Calculated properties

HfFeRhAl (F-43m) by LDA -> average volume per atom 13.8 Å³/atom
cobalt iron vanadium sulfide (Co₄FeVS₈) (R3m) by GGA-PBEsol -> average volume per atom 14.1 Å³/atom
stannite-type copper zinc germanium selenide by GGA-PBEsol -> average volume per atom 21.5 Å³/atom; vs measured: volume 21.73 Å³/atom (diffraction)
D019 V3Sn (P63/mmc), -1.5% biaxial strain in the (0001) plane by GGA-PBEsol -> average volume per atom 14.8 Å³/atom; vs measured: unstrained V3Sn (P63/mmc): volume 15.99 Å³/atom (diffraction)
intermetallic CrZn₁₂ (Im-3) by GGA-PBEsol (remark: not the ground state) -> average volume per atom 14.5 Å³/atom
Sc3Ru2Ga (P4/mmm), -2% biaxial strain in the (001) plane by GGA-PBEsol -> average volume per atom 16.4 Å³/atom
CaCuOSe (P4/nmm) by MS-B86bl -> average volume per atom 20.5 Å³/atom
intermetallic NbCoCu₄ (F-43m) by MACE-MPA-0 (machine-learned potential) -> average volume per atom 12.7 Å³/atom
CdGe₂Hg₃P₈Si₂ (C2) by GGA-PBEsol -> average volume per atom 21.9 Å³/atom
copper germanide (Pm-3m) by MACE-MPA-0 (machine-learned potential) -> average volume per atom 12.9 Å³/atom
C₃I₃N₃ (R-3c), P = 3 GPa by HSE06+D3 -> average volume per atom 19.2 Å³/atom
SSeTi (I2₁2₁2₁) by GFN1-xTB (tight binding) (remark: doubtful: it relaxed to a cell whose proportions differ from the given one's by over 8%) -> average volume per atom 23.3 Å³/atom
intermetallic CdSnBi₂ (Fm-3m), P = 3 GPa by PET-MAD-S 1.6 (machine-learned potential) -> average volume per atom 26.7 Å³/atom
AsSbSeTe₂ (C2), P = 1 GPa by GGA-PBEsol -> average volume per atom 27.2 Å³/atom
MoPt2Se5Te (Cm), -0.75% uniaxial strain along [010] by rev-vdW-DF2 -> average volume per atom 22.9 Å³/atom
monoclinic sodium nickel oxide by r²SCAN -> average volume per atom 9.7 Å³/atom; vs measured: volume 9.98 Å³/atom (diffraction)